[HSE06 hybrid DFT] N-Nb2O5 (C2/m), +2% biaxial strain in the (001) plane: cell volume per atom = 14.4 Å^3/atom [lab value: unstrained Nb2O5 (C2/c): volume 11.91 Å³/atom (diffraction)]
[PET-OMat-S (machine-learned potential)] LaRhNiSnSb (P4/nmm): cell volume per atom = 20.9 Å^3/atom
[DFT (PBEsol)] Hf6Ga2Ge (P4/mmm): cell volume per atom = 21.4 Å^3/atom
[SevenNet-l3i5 (machine-learned potential)] Hf1 N2 Ti1 Zr2 (Pm): cell volume per atom = 15.2 Å^3/atom
[r²SCAN0] Li1 Nb1 Rh1 Tl1 (F-43m): cell volume per atom = 15.7 Å^3/atom
[DFT (PBEsol)] Ag2SnSe2Te (Cmc21), at 1 GPa: cell volume per atom = 28.1 Å^3/atom
[SevenNet-0 (machine-learned potential)] Al2 O6 Sr3 (I4/mmm): cell volume per atom = 13.3 Å^3/atom
[GFN1-xTB (tight binding)] Al6BAs7 (R3m): cell volume per atom = 20.5 Å^3/atom
[HSE06+D3] Bi1 F6 N1 S2 (Cmmm) (remark: doubtful: two programs disagree under rev-vdW-DF2): cell volume per atom = 18.5 Å^3/atom
[MACE-MPA-0 (machine-learned potential)] Mg2 O8 V3 (C2/m), (001) biaxial strain, ε = -3%: cell volume per atom = 11.1 Å^3/atom
[PET-MAD-S 1.6 (machine-learned potential)] F1 Po1 Rb3 (Pm-3m): cell volume per atom = 34.7 Å^3/atom
[DFT (PBEsol)] Ni1 Pt2 (Cmmm) (remark: doubtful: two programs disagree under PBEsol): cell volume per atom = 13.6 Å^3/atom